{"formula": "Ir3NiSi2", "sg": "P-4m2", "xc": "HSEsol", "theoretical band gap [eV]": 0.00}
{"formula": "YGe3", "sg": "Cmcm", "case": "+2% uniaxial strain along [010], other dimensions held", "xc": "v2-sregTM", "theoretical band gap [eV]": 0.00}
{"formula": "ZrTiO4", "sg": "C2, no. 5", "case": "-1.5% biaxial strain in the (001) plane", "xc": "PBEsol", "remark": "without LO-TO splitting", "maximum zone-center phonon frequency (no LO-TO splitting) [cm-1]": 677, "expt.": "unstrained ZrTiO4 (alloy, Pbcn): highest zone-centre phonon = 799 cm⁻¹ (Raman spectroscopy)"}
{"formula": "Sb2Te3", "sg": "I41md, no. 109", "case": "on the lattice of In2Te3", "xc": "PET-OMat-S (machine-learned potential)", "remark": "without LO-TO splitting", "maximum zone-center phonon frequency (no LO-TO splitting) [cm-1]": 145, "expt.": "unstrained Sb2Te3 (rhombohedral, R-3m): highest zone-centre phonon = 165 cm⁻¹ (Raman spectroscopy)"}
{"formula": "ZnTe", "sg": "P6422, no. 181", "case": "+1.5% uniaxial strain along [0001]", "xc": "DD-RSH-CAM", "theoretical band gap [eV]": 1.42, "expt.": "unstrained ZnTe (F-43m): band gap = 2.2 eV (approximate)"}
{"formula": "CuHg2InSe4", "sg": "I-4, no. 82", "case": "+0.5% biaxial strain in the (001) plane", "xc": "r²SCAN", "atomic volume [Å³ per atom]": 27.0}
{"formula": "Fe6Al3VSi2", "sg": "Cmmm, no. 65", "case": "+1.6% uniaxial strain along [001]", "xc": "r²SCAN", "unit-cell parameter a [angstrom]": 3.929, "unit cell dimension b [angstrom]": 11.78, "unit-cell parameter c [angstrom]": 5.729, "calculated density [g/cm^3]": 6.551, "average distance from each atom to its closest neighbor [angstrom]": 2.397, "smallest first-neighbour distance of aluminum [angstrom]": 2.456}
{"formula": "PdAuAgSn2", "sg": "P3m1, no. 156", "xc": "PBEsol+DMFT", "maximum PM-phase persistent d-shell moment [μB]": 0.007, "largest instantaneous d-shell moment m_inst [μB]": 0.677, "mass enhancement m*/m": 1.005}
{"formula": "PbTe3", "sg": "P4/mmm, no. 123", "xc": "PBEsol", "remark": "without LO-TO splitting", "maximum zone-center phonon frequency (no LO-TO splitting) [cm-1]": 137}
{"formula": "GaBNAs", "sg": "P-6m2, no. 187", "xc": "PET-OMAD-S+D3(BJ) (machine-learned potential)", "bulk modulus B_0 [GPa]": 81}
{"formula": "ZrNiSi4", "sg": "R-3m, no. 166", "xc": "r2SCAN+rVV10", "heat of formation [eV atom⁻¹]": -0.42}
{"formula": "Pt2Au", "sg": "I4/mmm", "case": "on the lattice of Pt2Pd", "xc": "SCAN+rVV10", "theoretical band gap [eV]": 0.00}
{"formula": "LuZr3N4", "sg": "Cmmm, no. 65", "xc": "LDA (VWN)", "density of electronic states g(E) within roughly 0.2 eV on either side of the Fermi level [states/eV per atom]": 0.276}
{"formula": "W2TaB2", "sg": "P4/mbm, no. 127", "xc": "PBEsol", "heat of formation [eV atom⁻¹]": -0.41}
{"formula": "InAl2SbAs2", "sg": "Cm", "xc": "MN15-L", "remark": "doubtful", "effective mass of electrons [mₑ]": 0.34}
{"formula": "AlBN2", "sg": "P-4m2, no. 115", "case": "-1% biaxial strain in the (001) plane", "xc": "rSCAN", "atomic volume [Å³ per atom]": 7.9}
{"formula": "GaAl3N2As2", "sg": "Cmm2, no. 35", "xc": "SCAN+rVV10", "atomic volume [Å³ per atom]": 15.7}
{"formula": "Ta2W4Nb", "sg": "R-3m, no. 166", "xc": "SOGGA", "atomic volume [Å³ per atom]": 16.3}
{"formula": "GaAl3Sb3As", "sg": "Pmm2, no. 25", "xc": "r2SCAN+D4", "remark": "doubtful", "effective mass of electrons [mₑ]": 0.17}
{"formula": "Cd4Hg2S3Te3", "sg": "Cm, no. 8", "xc": "r²SCAN", "atomic volume [Å³ per atom]": 30.2}
{"formula": "NaICl", "sg": "P1, no. 1", "xc": "HISS", "theoretical band gap [eV]": 3.42}
{"formula": "Ca4Zn2SbAsBi2", "sg": "Cm", "xc": "r²SCAN", "harmonic mean of the directional hole effective masses [mₑ]": 0.154}
{"formula": "Ca2CoPt3", "sg": "R-3m, no. 166", "xc": "HSE06", "remark": "not the ground state; without LO-TO splitting", "maximum zone-center phonon frequency (no LO-TO splitting) [cm-1]": 249}
{"formula": "corundum-type V2O3", "sg": "R-3c, no. 167", "xc": "PBEsol+DMFT", "maximum PM-phase persistent d-shell moment [μB]": 1.624, "largest instantaneous d-shell moment m_inst [μB]": 2.062, "mass enhancement m*/m": 4.895}
{"formula": "LuZnPO", "sg": "R-3m, no. 166", "xc": "PBEsol+D3(BJ)", "theoretical band gap [eV]": 0.87}
{"formula": "PbCd2S3", "sg": "Imm2, no. 44", "case": "+4.5% uniaxial strain along [001], other dimensions held", "xc": "r²SCAN", "theoretical minimum direct energy gap [eV]": 2.296}
{"formula": "CaAuAl4Ge2", "sg": "R-3m", "xc": "HSE06", "atomic volume [Å³ per atom]": 20.4}
{"formula": "PbTa2O6", "sg": "P4/mmm", "xc": "SOGGA", "Hill shear modulus [GPa]": 93.29, "isotropic Young's modulus in the Voigt–Reuss–Hill (VRH) scheme [GPa]": 244.9, "elastic tensor component C11 [GPa]": 443.3, "elastic tensor component C12 [GPa]": 77.70, "elastic tensor component C13 [GPa]": 126.6}
{"formula": "RbAgTe", "sg": "P4/nmm, no. 129", "xc": "PBEsol", "remark": "without LO-TO splitting", "maximum zone-center phonon frequency (no LO-TO splitting) [cm-1]": 116}
{"formula": "SnSe", "sg": "Fmm2, no. 42", "xc": "vdW-DF3-opt2", "remark": "doubtful", "density of electronic states g(E) within roughly 0.2 eV on either side of the Fermi level [states/eV per atom]": 0.088}
{"formula": "Na6Al2AsP3", "sg": "Cm, no. 8", "xc": "r²SCAN", "heat of formation [eV atom⁻¹]": -0.66}
{"formula": "Ag4SnSb", "sg": "P4/mmm", "xc": "PET-OMat-S (machine-learned potential)", "atomic volume [Å³ per atom]": 20.7}